Calculated properties

Q: What does HSE06+D3 give for lanthanum nickel carbide (Amm2)?
A: The volume per atom is 13 Å³ per atom.

Task: estimate the r2SCAN0 result for portlandite (calcium hydroxide).
Answer: volume per atom 11 Å³ per atom
In the lab, it shows a volume of 10.96 Å³/atom (diffraction).

Task: estimate the r2SCANh result for VCu2RbS4 (Ama2).
Answer: computed smallest direct gap 2.08 eV
As measured, it has a band gap of 1.45 eV (optical measurement).

Task: estimate the MACE-MPA-0 (a learned potential that was trained on PBE), at its own relaxed structure and not DFT's result for Au3Tm (Pmmn).
Answer: volume per atom 20 Å³ per atom
When it is measured, the volume is 18.83 Å³/atom (diffraction).

Q: What does HSEsol give for scheelite strontium tungstate?
A: The highest vibrational frequency at Γ including longitudinal-transverse optical splitting is 965 cm-1.

Q: What does r2SCANh give for neodymium vanadate (I41/amd)?
A: The volume per atom is 14 Å³ per atom.
As measured, NdVO4 (I41/amd) has a volume of 14.39 Å³/atom (diffraction).

Q: What does optB88-vdW give for cubic antimony trioxide?
A: The lattice parameter a is 11.217 angstrom.
Experimentally, it has a = 11.16 Å (D6_1 (cubic), diffraction).

Q: What does PBEsol give for B2 CoAl (Pm-3m)?
A: The net magnetic moment μ is 0.0 μB per atom.